According to DFT-PBEsol, a neutral Cd vacancy (site 3 of 6) in Cd6ZnSe3Te4 in P1, triclinic (supercell of 28 atoms) has a calculated largest energy gap near the Fermi level of 0.762 eV and a calculated energy gap between occupied and unoccupied states of 0.000 eV.
According to revM11, a neutral Xe interstitial defect in CsAgSnCl6 in P312, trigonal (supercell of 27 atoms) has a calculated largest energy gap near the Fermi level of 8.876 eV and a calculated energy gap between occupied and unoccupied states of 8.876 eV.
According to DFT (r2SCAN), a neutral Ag vacancy in Rb2AgAuH6 in I4/mmm, tetragonal (supercell of 40 atoms) has a calculated largest energy gap near the Fermi level of 1.505 eV and a calculated energy gap between occupied and unoccupied states of 0.000 eV.
According to sX-LDA, a W substitutional on Sn in strontium orthostannate in P42/ncm, tetragonal (sublattice concentration 1/4) has a calculated largest energy gap near the Fermi level of 2.591 eV, a calculated energy gap between occupied and unoccupied states of 1.152 eV, a net magnetic moment of the simulation cell (spin only) of 2 μ_B and a largest atomic spin magnetic moment of 1.594 μ_B. Experimentally, undoped Sr2SnO4 (Cmce) has an optical gap of 4.6 eV (roughly, at an unstated temperature, by optical absorption).
According to HSE06+D3, a Be substitutional on S in gallium(II) sulfide in R-3m, rhombohedral (sublattice concentration 1/14) has a calculated largest energy gap near the Fermi level of 1.724 eV and a calculated energy gap between occupied and unoccupied states of 1.724 eV. As measured, GaS (3-layer polytype, R-3m) has a band gap of 2.55 eV (film, room-temperature photoluminescence).
According to DD-RSH-CAM, an Y substitutional on Zr (site 4 of 4) in Sr4Zr4O11 in P1, triclinic (sublattice concentration 1/8) has a calculated largest energy gap near the Fermi level of 2.761 eV, a calculated energy gap between occupied and unoccupied states of 0.993 eV, a net magnetic moment of the simulation cell (spin only) of 1 μ_B and a largest atomic spin magnetic moment of 0.043 μ_B.
At the N12 level, hexagonal LaBr3 in P63/m shows a calculated largest energy gap near the Fermi level of 2.330 eV and a calculated energy gap between occupied and unoccupied states of 2.330 eV. When LaBr3 (P63/m) is measured, the band gap is 5.9 eV.
At the r²SCAN0 level, a Zn substitutional on In in Fr2AgInCl6 in Fm-3m, cubic (sublattice concentration 1/4) shows a calculated largest energy gap near the Fermi level of 2.308 eV and a largest atomic spin magnetic moment of 0.104 μ_B.